DFT results

tetragonal SnPbSeTe [P4/nmm, no. 129] by DFT-LDA -> calculated E_gap 0.00 eV
InS [P63/mmc], sheet, 1 layer by HSE06@PBE -> calculated E_gap 2.64 eV [measured: bulk InS (orthorhombic, Pnnm): band gap 2.11 eV (single crystal, 10 K, optical absorption)]
KSnAs [P63mc], (10-10) surface, 7.1 Å film by rev-vdW-DF2 -> calculated E_gap 0.35 eV [measured: bulk KSnAs (P63mc): band gap 0.65 eV (powder, diffuse reflectance)]
rhombohedral Al5PAs3Sb [R3m, no. 160], (11-20) slab, slab thickness = 4.0 Å by HSE -> calculated E_gap 2.64 eV